Computed values

Compound & Symmetry & Theory & B$_0$ [GPa] & measured \\
\hline
rhombohedral Cl$_6$KPb$_2$Tl & R3 & PET-MAD-S 1.6 (machine-learned potential) & 21 & - \\
cubic Ag$_2$InZr & F$\bar{4}$3m & PET-OMAD-S (machine-learned potential) & 102 & - \\
hexagonal GePtTi & P$\bar{6}$2m & GGA-PBEsol & 189 & - \\
SrCa3Pt6Cu2 & R3m & PET-OMat-S (machine-learned potential) & 109 & - \\
Sr4SeTe3 & Cmmm & PET-OMat-S (machine-learned potential) & 34 & - \\
ScTaTi2P2 & I4mm & PET-MAD-S 1.6 (machine-learned potential) & 146 & - \\
Ta3Pd2 & I4/mmm & GGA-PBEsol & 219 & - \\
tetragonal Cu$_2$Ga$_2$Y & I4/mmm & MACE-MPA-0 (machine-learned potential) & 89 & - \\
TaNbCo6 & P4/mmm & GGA-PBEsol & 268 & - \\
orthorhombic Al$_3$CuRu$_2$ & Amm2 & HSE06 hybrid DFT & 177 & - \\
triclinic Al$_4$P$_3$Sb$_2$Sc & P1 & GGA-PBEsol & 64 & - \\
orthorhombic AlNb$_5$ & Cmmm & SevenNet-l3i5 (machine-learned potential) & 166 & - \\
δ-NW & P$\bar{6}$m2 & PET-OMAD-S (machine-learned potential) & 360 & bulk modulus 383 GPa \\
La2AgGa3 & P3m1 & GGA-PBEsol & 68 & - \\
monoclinic Au$_4$InPd & C2/m & PET-OMat-S (machine-learned potential) & 124 & - \\
Mg2In2Se5 & P-3m1 & rev-vdW-DF2 & 35 & - \\